We ran r2SCAN+SOC on the (001) surface of Sc3SeS2 (space group Immm) (5.6 Å film) and found that its density of states within about 0.2 eV of the Fermi level is 0.856 states/eV per atom.

We ran GGA-PBEsol on the (112̄0) facet of tantalum cobalt nickel silicide (TaCo₂NiSi₅) (space group No. 156) (5.7 Å film) and found that its density of states within about 0.2 eV of the Fermi level is 0.558 states/eV per atom.

We ran r²SCAN on a film, in (100) orientation, of Ta₆Ru₅Rh intermetallic (about 12 Å thick ({110} on the underlying tetragonal axes)) and found that its density of states within about 0.2 eV of the Fermi level is 0.846 states/eV per atom.

When the (112̄0) facet of Ru₃Ir₂Ni intermetallic (space group No. 156) (6.7 Å film) is calculated with r2SCAN+rVV10, the density of states within about 0.2 eV of the Fermi level is 1.420 states/eV per atom.

When Ag₈Cu intermetallic (space group No. 162) is calculated with HSE, the density of states within about 0.2 eV of the Fermi level is 0.208 states/eV per atom.

We ran r²SCAN on the (100) surface of Y2Al3Si2 (space group C2/m) (5.0 Å film) (remark: doubtful) and found that its density of states within about 0.2 eV of the Fermi level is 0.402 states/eV per atom.

We ran r2SCAN+SOC on the ordered Ge₂.₅Si₁.₅C (010) surface (space group No. 44) (7.3 Å film) and found that its density of states within about 0.2 eV of the Fermi level is 0.180 states/eV per atom.

We ran vdW-DF2 on the (110) facet of MgW₄Ir₅ intermetallic (space group No. 123) (3.9 Å film) and found that its density of states within about 0.2 eV of the Fermi level is 0.887 states/eV per atom.

We ran mTASK on the (101̄0) facet of hafnium rhodium germanide (HfRh₃Ge₂) (space group No. 194) (7.3 Å film) and found that its density of states within about 0.2 eV of the Fermi level is 0.516 states/eV per atom.

When the Heusler InPt₂Sc (110) surface (6.9 Å film) is calculated with r²SCAN (remark: doubtful), the density of states within about 0.2 eV of the Fermi level is 0.517 states/eV per atom.

When a film, in (110) orientation, of HfPd₂Sn intermetallic (about 9 Å thick, with Mg for the outermost Hf) is calculated with HSEsol, the density of states within about 0.2 eV of the Fermi level is 0.408 states/eV per atom.

When the (110) facet of IrCu₈ intermetallic (space group No. 139) (10.8 Å film) is calculated with HSE, the density of states within about 0.2 eV of the Fermi level is 0.213 states/eV per atom.

We ran DFT-LDA on a (110) film of TiNb (about 10 Å thick, with Ga for the outermost Nb) and found that its density of states within about 0.2 eV of the Fermi level is 1.223 states/eV per atom.

We ran rMS-RPBEl on a film, in (101) orientation, of W₂Cr intermetallic (about 12 Å thick ({310} on the underlying cubic axes)) and found that its density of states within about 0.2 eV of the Fermi level is 0.704 states/eV per atom.

We ran HSE on the (112̄0) facet of scandium nitride (Sc₂N) (space group No. 166) (6.4 Å film) and found that its density of states within about 0.2 eV of the Fermi level is 0.820 states/eV per atom.

When the (100) surface of Nb6PtGa (space group I4/mmm) (11.9 Å film) is calculated with r2SCAN+SOC, the density of states within about 0.2 eV of the Fermi level is 0.960 states/eV per atom.

When the (11-20) surface of AlSnS2 (space group R-3m) (5.2 Å film) is calculated with SCAN+rVV10, the density of states within about 0.2 eV of the Fermi level is 0.380 states/eV per atom.

We ran GGA-PBEsol on the (101) facet of aluminum silicide (Al₈Si) (space group No. 139) (3.6 Å film) (remark: doubtful) and found that its density of states within about 0.2 eV of the Fermi level is 0.649 states/eV per atom.

We ran HSEsol on an atomically thin sheet of SbTe₂Ti₂ (space group No. 166) (3 layers) and found that its density of states within about 0.2 eV of the Fermi level is 0.431 states/eV per atom.

When the (010) surface of Sc6SiSe3S2 (space group C2/m) (16.8 Å film) is calculated with r²SCAN, the density of states within about 0.2 eV of the Fermi level is 0.520 states/eV per atom.

We ran r2SCAN+rVV10 on the (100) facet of LuAu₃ intermetallic (space group No. 59) (9.8 Å film) (remark: doubtful) and found that its density of states within about 0.2 eV of the Fermi level is 0.341 states/eV per atom.

We ran r²SCAN on the (101̄0) facet of SrPtAl₂ intermetallic (space group No. 166) (9.9 Å film) and found that its density of states within about 0.2 eV of the Fermi level is 0.516 states/eV per atom.

When the GeHf₂N (112̄0) surface (space group No. 194) (6.4 Å film) is calculated with GGA-PBEsol (remark: doubtful), the density of states within about 0.2 eV of the Fermi level is 0.613 states/eV per atom.

When the (101) facet of Mg₃PtAu₂ intermetallic (space group No. 123) (9.1 Å film) is calculated with GGA-PBEsol, the density of states within about 0.2 eV of the Fermi level is 0.359 states/eV per atom.

When the (110) facet of Sc₃HfCu₂ intermetallic (space group No. 123) (6.8 Å film) is calculated with HSE, the density of states within about 0.2 eV of the Fermi level is 0.882 states/eV per atom.

We ran GGA-PBEsol on TiIn intermetallic (space group No. 51) and found that its density of states within about 0.2 eV of the Fermi level is 1.095 states/eV per atom.

When the (110) surface of MgSc3In2 (space group P4/mmm) (10.0 Å film) is calculated with r2SCAN+rVV10, the density of states within about 0.2 eV of the Fermi level is 0.932 states/eV per atom.

We ran mBEEF on Ag (space group Fm-3m) and found that its density of states within about 0.2 eV of the Fermi level is 0.260 states/eV per atom and its mean Fermi velocity is 14.58 10⁵ m/s.

We ran GGA-PBEsol on the (100) facet of IrRhNi₂ intermetallic (space group No. 119) (5.4 Å film) and found that its density of states within about 0.2 eV of the Fermi level is 1.845 states/eV per atom.

When CoNi intermetallic (space group No. 164) is calculated with GGA-PBEsol, the density of states within about 0.2 eV of the Fermi level is 0.985 states/eV per atom, the mean Fermi velocity is 3.076 10⁵ m/s, the spin polarisation near the Fermi level is -67.54 % and the largest spin moment on one atom is 1.663 μB. Experiment gives CoNi (alloy, Fm-3m) an ordered moment of 1.8 μB (for Co, neutron diffuse scattering).

We ran r²SCAN on Au₂In₃ intermetallic (space group No. 194) and found that its density of states within about 0.2 eV of the Fermi level is 0.349 states/eV per atom.

We ran GGA-PBEsol on the (010) facet of Ca₇Pd₂Au₂ intermetallic (space group No. 44) (15.2 Å film) and found that its density of states within about 0.2 eV of the Fermi level is 0.569 states/eV per atom.